First-principles data

Formula & Space group & System & Functional & Remark & Result & observed \\
\hline
CuIn2Sn2 & C2/c & (110)-oriented surface, d_slab = 11.2 Å & PBEsol & - & surface energy 0.6 J/m2 & - \\
Zr5Pt3 & P63/mcm & Hf dopant on a Zr site (8-fold site), 1 in every 20 substituted & r²SCAN & - & a 8.267 Å; unit-cell edge length c 5.373 Å; average distance from the dopant site to its 8 nearest neighbors 2.812 Å; atomic volume change ΔΩ/Ω0 -0.127 % & - \\
Mg2RhAu & P4/mmm & (110)-oriented surface, d_slab = 13.7 Å & WC & - & work function Φ 4.1 eV & - \\
double perovskite La2MnNiO6 & P21/c & - & PBEsol+U & - & net spin moment 0.5 μB/atom & saturation moment per atom = 0.42 μB (polycrystal, magnetization at 5 K) \\
Hf3Co2Zn3 & P-62m & (10-10)-oriented surface, d_slab = 17.4 Å & r²SCAN & - & mean nearest-neighbour (NN) spacing 2.576 Å; slab thickness between the outermost nuclei 16.04 Å; shortest nearest-neighbor distance 2.459 Å & - \\
TiMnRh2 & P4/mmm & (110)-oriented surface, d_slab = 8.7 Å & r²SCAN & - & theoretical Eg 0.0 eV & - \\
TiRu5Al4 & P4/mmm & - & r²SCAN & - & cell volume per atom 14 A^3/atom & - \\
RbICl6 & Cm & - & PBEsol & - & a 23.84 Å; unit-cell parameter b 7.854 Å; unit-cell edge length c 13.57 Å & - \\
CaTl2I4 & C2/m & (100) surface, 6.5 Å film & TM & doubtful: it includes the strain energy of another functional's geometry & surface energy 0.1 J/m2 & - \\
KGeF3 & P21/m & (100)-oriented surface, d_slab = 13.5 Å & sX-LDA & - & electron affinity (EA) 1.5 eV & - \\
MgScAu2Si2 & P-6m2 & (11-20)-oriented surface, d_slab = 8.4 Å & PBEsol & - & surface energy 1.5 J/m2 & - \\
Sr2MnBiO6 & C2/m & - & r²SCAN & - & cell volume per atom 13 A^3/atom & - \\
VMo2CrN4 & P3m1 & Ti substituting for V, 1 in 4 & HISS & - & total spin moment ms of the cell 5.417 Bohr magnetons; largest local magnetic moment (spin contribution) 2.466 Bohr magnetons & - \\
In3Si3PTe8 & P1 & middle pair & HSE06+D3(BJ) & doubtful: the moment doesn't fit the electron count, so bands are partly filled on this k-mesh & theoretical largest energy gap near the Fermi level 0.740 eV; theoretical gap between the highest occupied and lowest unoccupied levels 0.000 eV; total spin moment ms of the cell 0.754 Bohr magnetons; largest local magnetic moment (spin contribution) 0.066 Bohr magnetons & - \\
La4GaSb & C2/c & - & HISS & - & theoretical Eg 0.0 eV & - \\
ZrNbSe4 & P2/m & - & HISS+SOC & - & mean density of states in a window of roughly ±0.2 eV centred on EF 0.325 states/eV per atom & - \\